Crystal  Space group  Case  Method  Remark  Result  measured
BaSrHgPb  F-43m  -  LDA  -  lowest optical-branch frequency at the BZ center (negative for an imaginary mode) 41.96 cm^-1  -
tetragonal HfKRbCl6  I-4, No. 82  -  r²SCAN  -  bulk modulus K 13 GPa  -
tetragonal In4NAs2Sb  P-4m2, No. 115  -  r2SCAN+D3(BJ)  doubtful: it includes the strain energy of another functional's geometry  ΔHf -0.10 eV per atom  -
monoclinic NiPdNa2O4  P2/m, No. 10  up-up-down magnetic order  PBEsol  -  magnetic moment per atom 0.08 μ_B/atom  -
orthorhombic Pt4La2Mg3Ca  C222, No. 21  -  N12  -  D(E) averaged from about 0.2 eV below to about 0.2 eV above EF 0.526 states/eV per atom  -
cubic In3MnSr  Pm-3m, No. 221  -  SevenNet-l3i5 (machine-learned potential)  -  ΔHf -0.09 eV per atom  -
tetragonal Pd6FeHf  P4/mmm, No. 123  -1.6% isotropic strain within the (001) plane  rMS-RPBEl  -  D(E) averaged from about 0.2 eV below to about 0.2 eV above EF 0.458 states/eV per atom; spin polarization around the Fermi energy -13.49 %; highest spin moment of any atom 3.481 μB  -
cubic Cu4TiMg  F-43m, No. 216  -  PBEsol  -  ΔHf -0.07 eV per atom  -
monoclinic C6NH6Br3  P21/m, No. 11  -1% isotropic strain within the (001) plane  MACE-MPA-0+D3(BJ) (machine-learned potential)  -  volume per atom 14.3 Å3/atom  unstrained C6NH6Br3 (P21/m): volume 14.00 Å³/atom (133 K, diffraction)
BaSrZrTiO6  F-43m  +1.5% uniaxial strain along [001]  rev-vdW-DF2  -  CBM effective mass 0.60 m₀  -
monoclinic NiPt2Rh3  C2/m, No. 12  -  MACE-MPA-0 (machine-learned potential)  -  bulk modulus K 253 GPa  -
rhombohedral Pd5Co  R32, No. 155  -  PBEsol  -  D(E) averaged from about 0.2 eV below to about 0.2 eV above EF 1.356 states/eV per atom; spin polarization around the Fermi energy -65.81 %; highest spin moment of any atom 2.160 μB; magnetocrystalline anisotropy energy E_MCA (positive favors an easy axis) -0.082 meV per atom; magneto-crystalline anisotropy energy (MAE) per volume (positive values favour an easy axis) -0.930 MJ/m³; mL (most magnetic element) 0.121 μB  -
monoclinic ordered Ag2FeSnSe3.5S0.5  Pm, No. 6  -  PBEsol+SOC  -  magnetic moment per atom 0.00 μ_B/atom  -
tetragonal CO2  P42/mnm, No. 136  under 6 GPa pressure  GW (G0W0@PBE)  doubtful: the step to a band edge, which was taken from another method's bands, may not hold here  computed bandgap energy 10.02 eV  -
cubic AlZnRhIr  F-43m, No. 216  -  AM05  doubtful  D(E) averaged from about 0.4 eV below to about 0.4 eV above EF 0.327 states/eV per atom  -
orthorhombic ZnHg2SSe2  Cmc21, No. 36  -  GW (G0W0@r2SCAN)  -  computed smallest direct gap 0.535 eV  -
triclinic C6H4F8N2O6  P-1, No. 2  -  PBE0  -  computed smallest direct gap 7.177 eV  -
tetragonal ZnMo  I4/mmm, No. 139  +1% isotropic strain within the (100) plane  r²SCAN  -  c lattice constant 12.05 Å; crystal density 8.915 g/cm³; avg. NN distance rNN 2.647 Å; shortest Zn–X distance (X in the first shell) 2.649 Å; maximum distance from Zn to its first-shell neighbors 3.162 Å; εzz (z normal to the (100) plane) -0.733 %  -
cubic Pd5La  F-43m, No. 216  -  HSE06  -  lowest optical-branch frequency at the BZ center (negative for an imaginary mode) 42.06 cm^-1  -
Sc5GaP6  P4/mmm  -  PBEsol  -  volume per atom 18.0 Å3/atom  -
orthorhombic ordered Ba0.5Ca0.5ZnBi2  Imma, No. 74  -  PBEsol  -  volume per atom 28.2 Å3/atom  -
tetragonal SnGaPt2Ca  P4/nmm, No. 129  -  PBEsol  -  volume per atom 20.1 Å3/atom  -
orthorhombic SnZnBa2  Imm2, No. 44  -  LDA  doubtful  D(E) averaged from about 0.2 eV below to about 0.2 eV above EF 0.832 states/eV per atom  -
PdBiSn  R3m  -  LDA  -  computed bandgap energy 0.00 eV  -
cubic AlAgPdHf  F-43m, No. 216  -  HISS  -  lowest optical-branch frequency at the BZ center (negative for an imaginary mode) 100.2 cm^-1  -
YInS3  Cmc21  -  rev-vdW-DF2  -  ΔHf -1.43 eV per atom  -
Cs2ScI5  P4/mmm  -0.75% uniaxial strain along [001]  MS-PBEl  -  computed smallest direct gap 2.502 eV  -
monoclinic C7H6P2  P21, No. 4  -  rVV10  doubtful: the cell isn't fully relaxed  hole eff. mass (directional harmonic avg.) 3.217 m₀  -
B20 MnSi  -  uniaxial strain ε = +1.5% along [001]  MACE-MPA-0 (machine-learned potential)  -  strain-induced change in total energy 2.433 meV per atom; σ (uniaxial, tension positive) 4.364 GPa  -
Hf2Ni2AlAs  I-42d  +1% uniaxial strain along [001]  MACE-MPA-0 (machine-learned potential)  -  strain-induced change in total energy 0.846 meV per atom; σ (uniaxial, tension positive) 1.595 GPa  -
Mg2Hg2SSe3  P3m1  -  MACE-MPA-0 (machine-learned potential)  -  bulk modulus K 42 GPa  -
monoclinic La6As3PSe2  C2/m, No. 12  -  PBEsol  -  lowest optical-branch frequency at the BZ center (negative for an imaginary mode) 61.67 cm^-1  -